First-principles data

crystal	symmetry	case	experiment	functional	remark	result
tetragonal MnFe₂Pt₂Co₅	P4/mmm, #123	-	-	MACE-MPA-0 (machine-learned potential)	-	shear modulus (VRH average) 69.21 GPa; Hill-averaged Young's modulus 184.0 GPa; elastic tensor component C11 227.0 GPa; elastic tensor component C12 134.7 GPa; elastic tensor component C13 171.8 GPa; elastic tensor component C33 208.7 GPa
cubic TiFe₄Ir	F4̄3m, #216	+2.4% uniaxial strain along [001]	-	DFT (r2SCAN)	doubtful	magnetic moment 1.69 μ_B/atom
rhombohedral Co₂Sn₃	R3̄c, #167	-	-	DFT (PBEsol)	-	D(E) averaged from about 0.2 eV below to about 0.2 eV above E_F 0.842 states/eV per atom; ΔE (vs. P63/mmc phase) 27.01 meV/atom
CsLaCdSe3	Cmcm	-	-	DFT (PBEsol)	-	B_0 21 GPa
monoclinic C₁₃H₁₀N₄S₅	C2, #5	at 0.5 GPa	-	rVV10	-	lowest ω_opt(Γ) (< 0 if imaginary) -29.27 1/cm
trigonal Zr₃TiC₂In₂	P3m1, #156	-	-	DFT (r2SCAN)	-	B_0 127 GPa
orthorhombic Ag₃BiO₄	Amm2, #38	-	-	mBEEF	-	D(E) averaged from about 0.4 eV below to about 0.4 eV above E_F 0.494 states/eV per atom
rhombohedral Al₄As₃Sb	R3m, #160	-1% uniaxial strain along [0001]	-	DFT (PBEsol)	-	harmonic mean of the directional hole effective masses 0.253 m_e; ΔE vs. the undeformed cell 0.904 meV/atom; uniaxial stress (+ tensile, − compressive) -1.149 GPa
cubic Mg₂FeH₆	Fm3̄m, #225	-	formation enthalpy -232 kJ/mol (from the van 't Hoff equation)	DFT-LDA	-	formation energy -0.50 eV per atom
orthorhombic In₄CO₄	Cmc2₁, #36	-	-	TPSS	-	theoretical E_g^dir 1.133 eV
CuGaO2	Pna21	-0.8% uniaxial strain along [001]	-	mBEEF	-	median optical excitation energy 4.873 eV
monoclinic SnGe₅S₃Te₃	Cm, #8	-	-	DFT-LDA	doubtful: the gap is so narrow that the bands may be crossed or inverted	theoretical E_g^dir 0.293 eV
Zr3B4	Immm	-	-	DFT (r2SCAN)	-	mean atomic volume 12.1 Å³/atom
CoPtNi2Si5	Imm2	+3% biaxial strain in the (001) plane	-	DFT (PBEsol)	-	D(E) averaged from about 0.2 eV below to about 0.2 eV above E_F 0.409 states/eV per atom; ΔE vs. the undeformed cell 12.42 meV/atom; average in-plane stress (σ_xx + σ_yy)/2 (tensile > 0) 5.040 GPa
monoclinic Ta₂Se₅	C2/c, #15	-	-	evGW0@r2SCAN	doubtful	theoretical E_g^dir 0.630 eV
L21 Co₂FeAl	-	+1.6% biaxial strain in the (110) plane	CoFe0.5Al0.5 (Pm-3m): ordered moment 2.68 μB (film, 10 nm, for Fe, 300 K, XMCD sum rules)	DFT (PBEsol)	-	D(E) averaged from about 0.2 eV below to about 0.2 eV above E_F 0.278 states/eV per atom; Fermi velocity averaged over the Fermi surface 6.056 10⁵ m/s; spin polarization near the Fermi level 54.52 %; highest spin magnetic moment among all atomic sites 2.711 Bohr magnetons; MAE (positive for easy axis) -0.012 meV/atom; K_MCA (> 0 for an easy axis) -0.173 MJ/m³
tetragonal Nb₅Ni₂	I4/mmm, #139	on the lattice of Nb5Pd2	-	DFT (PBEsol)	-	D(E) averaged from about 0.2 eV below to about 0.2 eV above E_F 1.101 states/eV per atom
tetragonal ScPt₂Zn₂	P4/mmm, #123	-	-	hybrid DFT (HSE06)	-	mean atomic volume 17.0 Å³/atom
orthorhombic PdNSe₂F₆	Cmmm, #65	-	-	r2SCAN+D3(BJ)	-	crystal density 4.213 g/cc; average nearest-neighbor distance 1.832 angstrom; length of lattice vector a 7.532 angstrom; b 7.690 angstrom; c-axis length 5.340 angstrom; average distance from the Se site to the atoms in its nearest-neighbour shell 1.645 angstrom
cubic Mn₂FeAs	F4̄3m, #216	+1% uniaxial strain along [111], other dimensions held	-	DFT (PBEsol)	-	average nearest-neighbor distance 2.443 angstrom; minimum first-shell coordination distance d_min of As 2.442 angstrom; longest As–neighbour distance in the first coordination sphere 2.470 angstrom
rhombohedral Pb₂Cd₂SnSe₅	R3m, #160	-	-	PET-MAD-S 1.6 (machine-learned potential)	-	mean atomic volume 26.4 Å³/atom
monoclinic BeZnTe₂	Pm, #6	Pm order with 58% unlike pairs	-	DFT (PBEsol)	doubtful	effective mass of electrons 0.38 m_e
Ni7AlGe2	I4/mmm	-	-	BEEF-vdW	-	mean atomic volume 12.9 Å³/atom
Cs6OS2	P-3m1	at 0.5 GPa	-	hybrid DFT (HSE06)	-	absorption edge at α = 10 μm⁻¹ 3.823 eV; spectral reflectance at 589 nm 11.46 %; real refractive index (589 nm) 2.024; Im(ñ) at 589 nm 0.000; real refractive index (193 nm) 1.679; Im(ñ) at 193 nm 1.010